DFT results

DFT (PBEsol) predicts that Ga2AlSbSe3 (space group Cm) has a formation enthalpy of -0.46 eV atom⁻¹. DSH predicts that NaGaAsH (space group P6_3mc) has a calculated minimum direct band gap of 2.570 eV and a 50th-percentile optical transition energy of 5.382 eV. AM05 predicts that Ta2Co3Cu (space group R-3m) has an electronic DOS in a window of about ±0.2 eV centered on the Fermi energy of 1.082 states/eV per atom. HISS+SOC gives Au4Sn (space group I4/m) an electronic DOS in a window of about ±0.2 eV centered on the Fermi energy of 0.222 states/eV per atom. DFT (r2SCAN) predicts that Mg2ZrTiO6 (space group R3) (+2% biaxial strain in the (11-20) plane) has a volume per atom of 11.1 Å³ per atom. TASK gives Al4N3P (space group Cm) a directional harmonic mean hole mass ⟨1/m_h*⟩⁻¹ of 0.400 mₑ and a 50th-percentile optical transition energy of 8.279 eV. PBEsol+DMFT gives TaTiNi2 (space group P4/mmm) a largest local d moment surviving at long times in the paramagnet of 0.259 μ_B, a maximum instantaneous local moment of a d shell of 1.647 μ_B and a quasiparticle mass renormalisation of 1.262. DFT (r2SCAN) predicts that CdZn5S4Te2 (space group R3) has a C13 of 37.19 GPa, a C33 of 123.5 GPa, a C44 of 23.10 GPa, a ν (Hill average) of 0.308, a speed of sound (longitudinal, polycrystalline) of 4.554 km/s and a transverse elastic wave velocity in the polycrystal of 2.400 km/s. rVV10 predicts that SrSnS2 (space group Amm2) (remark: without LO-TO splitting) has a highest-frequency Γ mode without LO–TO splitting of 274 cm-1. PET-OMat-S (machine-learned potential) gives AgCr4MnSe8 (space group F-43m) (remark: without LO-TO splitting) a highest-frequency Γ mode without LO–TO splitting of 276 cm-1. HSE12 predicts that Sr2Au6In (space group Fm-3m) has a calculated band gap of 0.00 eV. QSGW predicts that CS2 (space group Cmce) (at 4 GPa) has a calculated minimum direct band gap of 4.527 eV. DFT (PBEsol) gives ZrNiGe (space group P4/nmm) (at 5 GPa) a volume per atom of 15.0 Å³ per atom. DFT (LDA) predicts that MnSe2 (space group P-3m1) (spins 120° spiral) has a magnetic moment of 0.00 μ_B/atom. When MnSe2 (P-3m1) is measured, the saturation moment per atom is 1.3 μB (monolayer, film, approximate, MBE-grown on GaSe-seeded GaAs). DFT (r2SCAN) gives NaBrF6 (space group R-3m) a calculated minimum direct band gap of 3.745 eV. SevenNet-0 (machine-learned potential) gives ordered Cs2.5K0.5Sb (space group P-6m2) a wavenumber of the lowest-lying optical phonon at the Brillouin zone centre (negative if imaginary) of 18.98 cm-1. PET-MAD-S 1.6+D3(BJ) (machine-learned potential) gives C5FeO5 (space group C2/c) a volume per atom of 15.0 Å³ per atom. As measured, C5FeO5 (C2/c) has a volume of 16.01 Å³/atom (diffraction). PET-MAD-S 1.6 (machine-learned potential) gives TaTi3C4 (space group Pm-3m) (on the lattice of Hf3TaC4) a VRH shear modulus G of 134.9 GPa, a polycrystalline Young's modulus (Hill) of 315.4 GPa, a C11 of 308.8 GPa, a C12 of 83.69 GPa, a C44 of 152.3 GPa and a ν (Hill average) of 0.169. mBJ predicts that Pb2Mg6Se7S (space group Cm) has a calculated minimum direct band gap of 2.390 eV. PET-OMAD-S+D3(BJ) (machine-learned potential) predicts that C4Cl3CoO4Ge (space group R3) (on the lattice of C4Cl3CoO4Si) has a compression modulus of 9 GPa. DFT (PBEsol) predicts that NaLi3Au4Br8 (space group R-3m) (-1.2% biaxial strain in the (0001) plane) has a volume per atom of 27.1 Å³ per atom. hybrid DFT (HSE06) predicts that monoclinic Ga2S3 (space group Cc) (+2.25% shear strain between [001] and [010]) has an average nearest-neighbor distance of 2.245 angstrom, a shortest bond length from S to its first coordination sphere of 2.198 angstrom and a longest S bond length in the first coordination shell of 2.340 angstrom. DFT (r2SCAN) gives Fe3Ni (space group P2/m) a magnetic moment of 2.22 μ_B/atom. hybrid DFT (HSE06) predicts that PoSe3 (space group Im-3m) (+2.25% biaxial strain in the (001) plane, other dimensions held) has a calculated band gap of 0.00 eV. DFT (r2SCAN) gives KBiSSe (space group R3m) (R3m order with 50% unlike pairs) a conduction-band effective mass of 0.23 mₑ. HSE06+D3(BJ) predicts that C10H10I4N2Zn (space group P2_1/c) (remark: doubtful: the cell isn't fully relaxed) has a formation enthalpy of -0.23 eV atom⁻¹. optB88-vdW predicts that CrCo2Ir2ZnGa2 (space group P4mm) has an electronic DOS in a window of about ±0.2 eV centered on the Fermi energy of 0.557 states/eV per atom, a spin polarization near the Fermi level of 49.84 % and a maximum local spin moment of 2.164 μ_B. rev-vdW-DF2 predicts that W2MoSe6 (space group P-6m2) (+1.5% biaxial strain in the (0001) plane) has a volume per atom of 21.7 Å³ per atom. EAM (force field) gives Pd5Au (space group P4/mmm) a C44 of 64.37 GPa, a ν (Hill average) of 0.391, a speed of sound (longitudinal, polycrystalline) of 4.287 km/s, a transverse elastic wave velocity in the polycrystal of 1.813 km/s and a Θ_D (elastic) of 246.9 K. DFT (r2SCAN) predicts that ordered Ge0.4Si0.6 (space group Imma) (+2% biaxial strain in the (010) plane, other dimensions held) has a conduction-band effective mass of 0.21 mₑ. DFT (r2SCAN) predicts that W4Ru5Ag (space group C2/m) has a formation enthalpy of 0.18 eV atom⁻¹. r2SCAN+SOC predicts that B20 PtAl (space group P2_13) (+1.5% uniaxial strain along [110]) has a volume per atom of 14.6 Å³ per atom.